Calculated properties

Q: What does optB88-vdW give for Ti4CoCuAl4 (P4mm) (2 + 2 superlattice)?
A: The computed energy band gap is 0.00 eV.

Task: estimate the RS-DDH result for monoclinic Cu2C2N2SeS (Pm, #6) (periodic 1/1 multilayer).
Answer: computed energy band gap 3.85 eV

Task: estimate the DFT-r2SCAN result for HfZrNi4Si4 (Cmme) (2 + 2 superlattice).
Answer: computed energy band gap 0.00 eV

Q: What does B1WC give for YAgTe2 (P-3m1)?
A: The computed energy band gap is 1.31 eV.

Q: What does DFT-r2SCAN give for tetragonal Ba2Zn (I4/mmm, #139)?
A: The computed energy band gap is 0.00 eV.

Q: What does LAK give for orthorhombic K2Ga2O2TeS (Pmm2, #25) (periodic 1/1 multilayer)?
A: The computed energy band gap is 0.00 eV.

Q: What does DFT-HSE06 give for rhombohedral Zr2Mn2Zn6CuHg (R3m, #160) (periodic 1/1 multilayer)?
A: The computed energy band gap is 0.00 eV.

Q: What does DFT-HSE06 give for monoclinic Sc2Hf4AsP (C2/m, #12) (periodic 2/2 multilayer)?
A: The computed energy band gap is 0.00 eV.

Q: What does HSE03 give for a nanosheet of Sb2SSe2 (bilayer, one layer rotated by 180°, Se directly above S)?
A: The computed energy band gap is 0.63 eV.

Task: estimate the DFT-HSE06 result for SrGeO3 (Pm-3m).
Answer: computed energy band gap 1.96 eV
In the lab, it shows a band gap of 2.8 eV (cubic perovskite).

Task: estimate the DFT-PBEsol result for monoclinic Zn2SiGeP4 (Pm, #6) (periodic 1/1 multilayer).
Answer: computed energy band gap 0.00 eV

Q: What does DFT-r2SCAN give for monoclinic AgInSeS (Pm, #6) (periodic 1/1 multilayer)?
A: The computed energy band gap is 0.00 eV.

Q: What does DFT-HSE06 give for hexagonal TiNb (P-6m2, #187) (periodic 3/3 multilayer)?
A: The computed energy band gap is 0.00 eV.

Q: What does r2SCANh give for Sc2AlGaN4 (Pm) (3 + 3 superlattice)?
A: The computed energy band gap is 3.77 eV.

Q: What does MVS give for a sheet of Ni2AsSe2?
A: The computed energy band gap is 0.00 eV.

Q: What does DFT-HSE06 give for Co3Ni3Pt2 (Pmmn) (2 + 2 superlattice)?
A: The computed energy band gap is 0.00 eV.

Task: estimate the HISS result for hexagonal TaZn3 (P-6m2, #187).
Answer: computed energy band gap 0.00 eV

Task: estimate the DFT-HSE06 result for tetragonal SrMgCu2 (P4/mmm, #123).
Answer: computed energy band gap 0.00 eV

Task: estimate the DFT-PBEsol result for tetragonal HfW2N (P4/nmm, #129).
Answer: computed energy band gap 0.00 eV

Task: estimate the HSEsol result for W2RuAg (P4/mmm).
Answer: computed energy band gap 0.00 eV

Task: estimate the DFT-HSE06 result for tetragonal Ba2ZrTiO6 (P4mm, #99) (periodic 1/1 multilayer) (remark: doubtful: two programs disagree under PBEsol).
Answer: computed energy band gap 3.98 eV
In experiments on Ba2ZrTiO6 (alloy, Pm-3m), the band gap is 3.3 eV (diffuse reflectance).

Q: What does DFT-HSE06 give for orthorhombic LaSc2Si (Cmcm, #63)?
A: The computed energy band gap is 0.00 eV.

Task: estimate the DFT-PBEsol result for tetragonal Ni2MnFe (P4/mmm, #123) (periodic 1/1 multilayer) (remark: not the ground state).
Answer: computed energy band gap 0.00 eV

Task: estimate the DFT-HSE06 result for orthorhombic TaCoMo (Imma, #74) (periodic 1/1 multilayer).
Answer: computed energy band gap 0.00 eV